DFT results

monoclinic SnHfTe3S [Pm, no. 6], under +1.5% shear between [010] and [100] / PBE+D3(BJ) (remark: doubtful) / DOS near EF (about ±0.2 eV) 0.267 states/eV per atom
HgZn2SeTe2 [P3m1] / DFT-PBEsol (remark: without LO-TO splitting) / highest-frequency Γ mode without LO–TO splitting 212 cm-1
Rb6ClBr5 [C2/m], +1% biaxial strain in the (100) plane / DFT (r2SCAN) / me* 0.34 mₑ
TiTe2, two-dimensional crystal / PET-OMat-S (machine-learned potential) (remark: without LO-TO splitting) / highest-frequency Γ mode without LO–TO splitting 254 cm-1
rhombohedral SnPbSe2 [R-3m, no. 166], lattice fixed to that of PbSnS2 / DFT-PBE (remark: without LO-TO splitting) / highest-frequency Γ mode without LO–TO splitting 155 cm-1
trigonal AlIn2N3 [P3m1, no. 156] / DFT-PBEsol / elastic tensor component C13 88.21 GPa / elastic tensor component C33 311.6 GPa / elastic tensor component C44 52.73 GPa / ν (Hill average) 0.315 / HV (empirical estimate) 9.687 GPa / isotropic aggregate VP 6.285 km s⁻¹
PdCo2B [Pnma] / WC / calculated band-gap energy 0.0 eV
cubic Al2Mg [Fd-3m, no. 227], (001) biaxial strain, ε∥ = +1.5%, ε⊥ = 0 / MEAM (force field) / lowest ω_opt(Γ) (< 0 if imaginary) 124.0 cm-1
trigonal ordered Cd0.5Zn0.5S0.5Se0.5 [P3m1, no. 156], (0001)-plane biaxial strain: +0.75% / DFT (r2SCAN) / harmonic mean of the directional hole effective masses 0.392 mₑ / total energy per atom referenced to zero strain 0.735 meV atom⁻¹ / ⟨σ∥⟩ (tension positive) 0.788 GPa
cubic NbTiC2 [Fd-3m, no. 227] / DFT (r2SCAN) / theoretical density 6.380 g/cm³ / mean distance to the closest neighbouring atom 2.198 angstrom / lattice parameter a 8.821 angstrom
AlB3N3P [Pmm2] / GFN1-xTB (tight binding) / volume per atom 12 Å3/atom
In2GaAlP4 [R3m] / DFT-PBEsol / harmonic mean of the directional hole effective masses 0.215 mₑ
tetragonal HfSnSr2O6 [P4/mmm, no. 123], P = 8 GPa / DFT (r2SCAN) / lattice parameter a 4.037 angstrom / c-axis lattice parameter 8.029 angstrom / theoretical density 7.212 g/cm³ / mean distance to the closest neighbouring atom 2.175 angstrom / average distance from the Sn site to its 6 nearest neighbors 2.011 angstrom
InGaPAs [R3m] / PET-OMat-S (machine-learned potential) / lowest ω_opt(Γ) (< 0 if imaginary) 53.63 cm-1
monoclinic MoVTiSi6 [P2, no. 3] / WC / DOS near EF (about ±0.2 eV) 0.402 states/eV per atom
rhombohedral Na2ReCl6 [R-3, no. 148] / rVV10 (remark: not the ground state; without LO-TO splitting) / highest-frequency Γ mode without LO–TO splitting 332 cm-1
rhombohedral NaSbTe2 [R-3m, no. 166] / PBE+D3(BJ) / volume per atom 31 Å3/atom
monoclinic Sn2HfGeO8 [Cm, no. 8] / SevenNet-0 (machine-learned potential) / K0 151 GPa
alpha-Zr2N2S, (11-20)-plane biaxial strain: +2.4% / DFT-PBE / volume per atom 15 Å3/atom; vs measured: unstrained Zr2N2S (P-3m1): volume 14.43 Å³/atom (diffraction)
rhombohedral SnSrO3 [R-3, no. 148], -1% [0001] uniaxial strain / MACE-MPA-0 (machine-learned potential) / volume per atom 15 Å3/atom; vs measured: unstrained SnSrO3 (Pnma): volume 13.07 Å³/atom (diffraction)
hexagonal PdFe2 [P-6m2, no. 187] / DFT-PBEsol (remark: doubtful) / theoretical density 9.502 g/cm³ / mean distance to the closest neighbouring atom 2.586 angstrom / c-axis lattice parameter 12.70 angstrom / average distance from the Fe site to its 12 nearest neighbors 2.611 angstrom
tetragonal Ti2PbSrO6 [I-42m, no. 121] / DFT-PBEsol (remark: doubtful) / me* 0.62 mₑ
monoclinic ordered Ge0.5Si2.5N4 [Pm, no. 6], (001)-plane biaxial strain: +2% / DFT-PBEsol / calculated minimum direct energy gap 3.907 eV
monoclinic TaLa2AsO8 [Cm, no. 8], (001)-plane biaxial strain: -2% / CHGNet 0.3.0 (machine-learned potential) / total energy per atom referenced to zero strain 4.270 meV atom⁻¹ / ⟨σ∥⟩ (tension positive) -2.440 GPa